Calculated properties

We ran rVV10 on KEuPSe$_4$ in P2$_1$/m and found that its lattice constant a is 6.900 Å, its unit-cell edge length b is 6.944 Å, its c-axis lattice parameter is 8.967 Å and its ∠(a, c) is 107.79 °. Experimentally, KEuPSe4 (P21/m) has a = 6.847, b = 6.952, c = 9.044 Å (crystal structure refinement, on the paper's own axes).
When cubic SiB$_6$ is calculated with r2SCAN0, the lattice constant a is 4.112 Å. Experiment gives it a = 4.13 Å (diffraction).
We ran MS2 on anglesite (PbSO4) in Pnma and found that its lattice constant a is 8.442 Å, its unit-cell edge length b is 5.389 Å and its c-axis lattice parameter is 6.973 Å. When it is measured, a = 8.48 Å (synchrotron powder XRD, on the paper's own axes).
When monoclinic Na$_3$AlF$_6$ is calculated with SCAN, the lattice constant a is 5.321 Å, the unit-cell edge length b is 5.549 Å, the c-axis lattice parameter is 9.281 Å and the ∠(a, c) is 124.51 °. Experimentally, Na3AlF6 (P21/c) has a = 5.414 Å (monoclinic alpha phase, 295 K, P21/n setting, diffraction, on the paper's own axes).
When Cr$_5$Ge$_3$ in I4/mcm is calculated with r2SCANh, the lattice constant a is 9.953 Å and the c-axis lattice parameter is 4.982 Å. As measured, it has a = 9.427, c = 4.786 Å (D8m).
When monoclinic ZrO$_2$ is calculated with optB88-vdW, the lattice constant a is 5.162 Å, the unit-cell edge length b is 5.251 Å, the c-axis lattice parameter is 5.338 Å and the ∠(a, c) is 99.27 °. When it is measured, a = 5.148, b = 5.203, c = 5.316 Å (on the paper's own axes).
We ran r2SCANh on Eu$_2$O$_2$(SO$_4$) in C2/c and found that its lattice constant a is 13.802 Å, its unit-cell edge length b is 4.170 Å, its c-axis lattice parameter is 8.081 Å and its ∠(a, c) is 107.38 °.
When alpha-SnS in Pnma is calculated with HSE06+D3, the lattice constant a is 10.962 Å, the unit-cell edge length b is 3.937 Å and the c-axis lattice parameter is 4.273 Å. When it is measured, a = 3.98, b = 4.33, c = 11.18 Å (orthorhombic layered, on the paper's own axes).
We ran vdW-DF2 on HfAg in P4/nmm and found that its lattice constant a is 3.503 Å and its c-axis lattice parameter is 6.899 Å.
We ran r2SCAN on MgCu2 in Fd-3m and found that its lattice constant a is 6.961 Å. As measured, it has a = 7.05 Å (cubic Laves, MgCu2 type).
We ran B3LYP on zircon ErVO$_4$ and found that its lattice constant a is 7.120 Å and its c-axis lattice parameter is 6.282 Å. When it is measured, a = 7.103, c = 6.305 Å (zircon).
We ran PBE0 on Cr$_3$B$_4$ in Immm and found that its lattice constant a is 2.926 Å, its unit-cell edge length b is 3.138 Å and its c-axis lattice parameter is 12.960 Å. In the lab, it shows a = 2.952, b = 2.986, c = 13.02 Å (diffraction, on the paper's own axes).
We ran HSEsol on AlB2-type YB$_2$ and found that its lattice constant a is 3.274 Å and its c-axis lattice parameter is 3.824 Å. When it is measured, a = 3.29, c = 3.835 Å (diffraction).
We ran RPBE on tetragonal BaC$_2$ and found that its lattice constant a is 4.469 Å and its c-axis lattice parameter is 7.300 Å. In the lab, it shows a = 4.4, c = 7.04 Å (CaC2 type).
When B3 BeS is calculated with PBE, the lattice constant a is 4.881 Å. Measurements on it find a = 4.865 Å (sphalerite, 298 K).
We ran PBE on Eu$_3$Fe$_5$O$_{12}$ in Ia$\bar{3}$d and found that its lattice constant a is 12.535 Å. When it is measured, a = 12.52 Å (garnet, 298 K).
When tetragonal scheelite BiVO$_4$ in I4$_1$/a is calculated with PBE, the lattice constant a is 5.167 Å and the c-axis lattice parameter is 11.778 Å. Measurements on it find a = 5.147, c = 11.722 Å (tetragonal scheelite type).
When B12H10O24Zn in P21/c is calculated with PBEsol, the lattice constant a is 11.466 Å, the unit-cell edge length b is 8.588 Å, the c-axis lattice parameter is 8.664 Å and the ∠(a, c) is 101.76 °.
When Cu$_2$ZnSnS$_4$ in I$\bar{4}$ is calculated with B3LYP, the lattice constant a is 5.545 Å and the c-axis lattice parameter is 11.049 Å. In experiments on Cu2ZnSnS4 (I-4), a = 5.424, c = 10.861 Å (kesterite).
When B1 PbS is calculated with LAK, the lattice constant a is 6.105 Å. Measurements on PbS (Fm-3m) find a = 5.934 Å (powder diffraction file).
When γ-Si$_3$N$_4$ in Fd$\bar{3}$m is calculated with PBE+D3, the lattice constant a is 7.736 Å. Experimentally, it has a = 7.734 Å (γ (cubic spinel), synchrotron radiation).
We ran r2SCAN+D3 on cuprostibite (Cu$_2$Sb) and found that its lattice constant a is 3.959 Å and its c-axis lattice parameter is 6.023 Å. As measured, it has a = 3.97, c = 6.07 Å (γ (C38)).
We ran rev-vdW-DF2 on defect chalcopyrite CdIn$_2$Te$_4$ and found that its lattice constant a is 6.298 Å and its c-axis lattice parameter is 12.552 Å. As measured, it has a = 6.205, c = 12.401 Å (X-ray diffraction).
We ran OFR2 on ZnAs in Pbca and found that its lattice constant a is 5.640 Å, its unit-cell edge length b is 7.180 Å and its c-axis lattice parameter is 7.507 Å. Measurements on ZnAs (Pbca) find a = 5.679, b = 7.277, c = 7.559 Å (powder, X-ray diffraction, on the paper's own axes).